DFT results

Q: What does HSE06 give for Fe2V2O7 in P-1, no. 2?
A: The Eg (HSE06) is 1.09 eV.

Q: What does r²SCAN+D4 give for Ag5BiSe4 in P2/m, no. 10?
A: The net spin moment is 0.00 μB per atom.

Q: What does PBE give for LiBeSi3N5 in P21?
A: The ρ_calc is 3.07 g cm⁻³, the energy above the lowest-energy combination of other phases is 35 meV/atom and the energy of cohesion is 5.66 eV atom⁻¹.

Q: What does r²SCAN give for NaCuV2O6 in C2/c, no. 15?
A: The E_form is -2.21 eV atom⁻¹.

Q: What does r²SCAN give for Ga3AsS3 in Cm?
A: The net spin moment is 0.00 μB per atom.

Task: estimate the r²SCAN result for GdRu3B2 in P6/mmm.
Answer: ρ_calc 10.14 g cm⁻³, energy above the lowest-energy combination of other phases 6 meV/atom, energy of cohesion 6.37 eV atom⁻¹ and electronic DOS g(EF) 0.62 per eV per atom

Q: What does PBE give for MgH2P2O5 in Ama2?
A: The net spin moment is 0.00 μB per atom.

Q: What does r²SCAN+rVV10 give for Ca3PdBr4 in P-3m1, no. 164?
A: The calculated E_gap is 1.07 eV.

Task: estimate the PBE result for Ca2Pr7Cu2Bi9 in P-3.
Answer: E_form -0.82 eV atom⁻¹

Q: What does r²SCAN give for Gd2CrO6 in I-42m, no. 121?
A: The average Li binding energy at interstitial sites is 2.52 eV atom⁻¹, the ΔV/V0 on Li insertion is 7.7 %, the average lithium insertion voltage is 2.52 V, the energy above competing phases after full Li insertion is 65 meV/atom and the average Li intercalation voltage is 2.52 V.

Q: What does r²SCAN+rVV10 give for Na2Li5F7 in P-1, no. 2?
A: The E_form is -3.08 eV atom⁻¹.

Q: What does r²SCAN+U+V give for CuFeCl4 in P-42c, no. 112 (element: Fe)?
A: The average linear-response Hubbard U (r2SCAN) is 5.04 eV and the mean extended Hubbard parameter V for metal–ligand pairs (r2SCAN, linear response) is 0.15 eV.

Task: estimate the r²SCAN result for CuCd2(PO4)2 in P-1, no. 2.
Answer: ρ_calc 4.83 g cm⁻³, energy above the lowest-energy combination of other phases -20 meV/atom and energy of cohesion 4.67 eV atom⁻¹

Task: estimate the PBE result for Hf3Fe4Si4 in Immm, no. 71 (non-spin-polarized).
Answer: E_form -0.66 eV atom⁻¹

Task: estimate the optB86b-vdW result for 1T-germanium(IV) sulfide.
Answer: E_form -0.27 eV atom⁻¹
When GeS2 (P21/c) is measured, the formation enthalpy is -125 kJ/mol (at 298 K, by fluorine bomb calorimetry).

Task: estimate the r²SCAN+rVV10 result for KLiBeO2 in Pbcm, no. 57.
Answer: net spin moment 0.00 μB per atom

Task: estimate the r²SCAN with independent particles and HSE06's gap, where absorption reaches 1 per μm result for Ba2IrH5 in Cc, no. 9 (gap: HSE06, wavelength: 589, thickness: 500) (remark: by direct transitions alone, 0.10 eV above the indirect gap).
Answer: threshold energy hν for an absorption coefficient of 1 per micron 1.11 eV

Q: What does PBE give for V2O(PO4) in Fddd, no. 70?
A: The E_form is -2.15 eV atom⁻¹.

Task: estimate the r²SCAN+U result for NiCoO(AsO4) in C2/c, no. 15.
Answer: ρ_calc 5.06 g cm⁻³

Q: What does r²SCAN+U give for MnPdF6 in Fm-3m, no. 225?
A: The max. atomic moment is 2.81 Bohr magnetons, the net magnetization is 0.48 T and the energy by which FM order is favored over the best competing order is 64.8 meV per magnetic atom.

Q: What does HSE06 give for GeSi2O6 in C2/c?
A: The calculated minimum direct band gap is 6.81 eV.

Q: What does r²SCAN give for Sr2Pd3Hg in R-3m?
A: The E_form is -0.63 eV atom⁻¹.

Q: What does HSE06 give for GeRuO4 in I4_1md, no. 109?
A: The max. atomic moment is 1.10 Bohr magnetons, the net magnetization is 0.00 T and the energy by which FM order is favored over the best competing order is -123 meV per magnetic atom.

Q: What does r²SCAN give for Zn3FeS4 in P-4m2, no. 115?
A: The E_form is -0.85 eV atom⁻¹.

Task: estimate the r²SCAN+U result for MgNi2O4 in Imma, no. 74.
Answer: ρ_calc 4.91 g cm⁻³

Q: What does HSE06 give for Cs2BaSrI6 in R3, no. 146?
A: The calculated minimum direct band gap is 4.88 eV.

Task: estimate the PBE result for Y3Sc3NiTe2 in P-62m, no. 189.
Answer: E_form -0.75 eV atom⁻¹

Task: estimate the r²SCAN result for Ca2CrNbO6 in P2_1/c, no. 14.
Answer: E_form -3.08 eV atom⁻¹

Q: What does PET-OMAD, quasi-harmonic to first order (on a structure that the potential relaxed and DFT didn't) give for aluminium tantalate (AlTaO4) in C2/m, no. 12?
A: The MLIP-predicted CLTE at room temperature, averaged over the three axes is 3.5 ppm/K, the average linear CTE (300–1000 K, MLIP) is 4.9 ppm/K and the mean Grüneisen constant at room temperature using a machine-learned force field is 0.77.

Q: What does r²SCAN give for Gd2AuAs2 in P6_3/mmc, no. 194?
A: The calculated E_gap is 0.00 eV.

Q: What does PBE give for YbNi3Si2 in P6/mmm, no. 191?
A: The ρ_calc is 8.03 g cm⁻³, the energy of cohesion is 4.83 eV atom⁻¹ and the electronic DOS g(EF) is 1.16 per eV per atom.

Q: What does r²SCAN+rVV10 give for Zr2Te3I in P2_1/m, no. 11?
A: The volume is 31.5 Å^3/atom.